Computed values

ordered K0.75Na0.25CuMoN2 (I-4m2), at 6 gigapascals by GGA-PBE (remark: doubtful) -> a 7.179 Å, maximum first-shell bond length around nitrogen 2.106 Å
ordered Ga0.75Al0.25P (P3m1) by GGA-PBEsol -> a 3.839 Å, c-axis length 12.65 Å, mass density 3.704 g/cm^3, ⟨d_NN⟩ 2.355 Å, minimum first-shell distance around P 2.354 Å, maximum first-shell bond length around phosphorus 2.375 Å
NbCo2Pt (P4/mmm), -2% uniaxial strain along [110] by GGA-PBEsol -> a 3.754 Å, c-axis length 3.613 Å, mass density 13.23 g/cm^3, ⟨d_NN⟩ 2.605 Å, minimum first-shell distance around Pt 2.605 Å, maximum first-shell bond length around platinum 2.685 Å
ZrMoN2 (P-3m1), biaxial ε_∥ = +0.5%, (0001) plane by GGA-PBEsol -> a 2.948 Å, c-axis length 5.781 Å, mass density 8.213 g/cm^3, ⟨d_NN⟩ 2.209 Å, minimum first-shell distance around N 2.184 Å, maximum first-shell bond length around nitrogen 2.283 Å
CsCl-type VRu by LDA -> a 2.951 Å, mass density 9.823 g/cm^3, ⟨d_NN⟩ 2.556 Å, minimum first-shell distance around Ru 2.556 Å, maximum first-shell bond length around ruthenium 2.556 Å; vs measured: a = 2.99 Å (diffraction)
PbHfO2S (P4/mmm) by GGA-PBE -> a 4.127 Å, c-axis length 5.187 Å, mass density 8.453 g/cm^3, ⟨d_NN⟩ 2.341 Å
Ba2Ag2PBi (P-6m2), biaxial ε_∥ = -1.5%, (11-20) plane by GGA-PBEsol -> a 4.668 Å, c-axis length 8.820 Å, mass density 7.193 g/cm^3, ⟨d_NN⟩ 2.913 Å, minimum first-shell distance around Ba 3.374 Å, maximum first-shell bond length around barium 3.618 Å
NiAl2 (Immm), -2.4% biaxial strain in the (001) plane by GGA-PBE -> a 3.083 Å, b lattice parameter 3.133 Å, c-axis length 8.253 Å, mass density 4.693 g/cm^3, ⟨d_NN⟩ 2.546 Å, minimum first-shell distance around Ni 2.546 Å
AgInAsCl (I212121), biaxial ε_∥ = -1.5%, (001) plane by GGA-PBEsol -> a 6.036 Å, b lattice parameter 6.455 Å, c-axis length 11.07 Å, mass density 5.131 g/cm^3, ⟨d_NN⟩ 2.562 Å, minimum first-shell distance around Cl 2.691 Å
Cs2AgCuO2 (C2/m) by GGA-PBEsol -> a 10.76 Å, b lattice parameter 5.804 Å, c-axis length 5.234 Å, mass density 4.768 g/cm^3, ⟨d_NN⟩ 2.236 Å, lattice parameter β (conventional cell) 91.47 deg
Ag2Cu3NiSn2 (Pm), uniaxial strain ε = +1% along [001] by GGA-PBEsol -> a 4.990 Å, b lattice parameter 4.372 Å, c-axis length 5.541 Å, mass density 9.649 g/cm^3, ⟨d_NN⟩ 2.645 Å, minimum first-shell distance around Ag 2.652 Å
AgPbAs (P42/mmc), at 6 gigapascals by GGA-PBEsol -> a 4.814 Å, c-axis length 6.347 Å, mass density 8.806 g/cm^3, ⟨d_NN⟩ 2.566 Å, minimum first-shell distance around Ag 2.407 Å, maximum first-shell bond length around silver 2.407 Å
Cd6SeSTe4 (P3), +1.2% uniaxial strain along [1-100] by r²SCAN -> a 7.858 Å, c-axis length 7.357 Å, mass density 5.519 g/cm^3, ⟨d_NN⟩ 2.691 Å, minimum first-shell distance around S 2.557 Å, maximum first-shell bond length around sulfur 2.603 Å
Nb3WO8 (Cmmm), -2% biaxial strain in the (010) plane by r²SCAN -> a 6.847 Å, b lattice parameter 7.067 Å, c-axis length 5.584 Å, mass density 7.259 g/cm^3, ⟨d_NN⟩ 1.979 Å, minimum first-shell distance around Nb 1.961 Å
Ta2NbSbO10 (Pm), uniaxial strain ε = +1% along [100] by GGA-PBE -> a 3.932 Å, b lattice parameter 3.874 Å, c-axis length 13.11 Å, mass density 6.127 g/cm^3, ⟨d_NN⟩ 1.914 Å, minimum first-shell distance around Ta 1.862 Å
Ir2PtNiSi4 (Pm) by GGA-PBE -> a 5.421 Å, b lattice parameter 3.495 Å, c-axis length 6.020 Å, mass density 10.92 g/cm^3, ⟨d_NN⟩ 2.396 Å, lattice parameter β (conventional cell) 90.19 deg